Calculated properties

crystal  symmetry  method  volume [Å³/atom]  measured
Ag$_{2}$CuPO$_{4}$  P1  DFT-HSE06  13.4  -
La$_{2}$MgCrO$_{6}$  P$\bar{1}$  DFT-r2SCAN  11.7  -
Zr6P2O  C2/m  DFT-r2SCAN  17.8  -
CaV$_{4}$O$_{9}$  P4/n  r2SCANh  12.3  volume 12.42 Å³/atom (diffraction)
Be$_{8}$Cd$_{8}$Sn$_{16}$AsP$_{31}$  P1  r2SCANh  22.5  -
Y$_{3}$Te$_{2}$  R$\bar{3}$m  DFT-r2SCAN  31.1  -
Bi11GaF36  C2  r2SCAN0  12.9  -
GaAs$_{3}$O$_{6}$  Cmc2$_{1}$  r2SCAN+U  15.5  -
ErAl2Si2  P-3m1  DFT-r2SCAN  19.6  -
In2Te2S  Imm2  DFT-r2SCAN  34.1  -
Zr$_{16}$AlSi$_{7}$  I422  DFT-r2SCAN  19.6  -
ZnSc$_{6}$S$_{4}$  C2/m  DFT-r2SCAN  19.2  -
Cu$_{2}$ZnIn$_{2}$S$_{5}$  Cm  r2SCAN+rVV10  20.6  -
witherite (barium carbonate)  -  DFT-r2SCAN  15.3  volume 15.19 Å³/atom (diffraction)
Al$_{2}$CS  R$\bar{3}$m  r2SCAN+rVV10  15.3  -
FeWN$_{2}$  P6$_{3}$/mmc  DFT-r2SCAN  9.8  -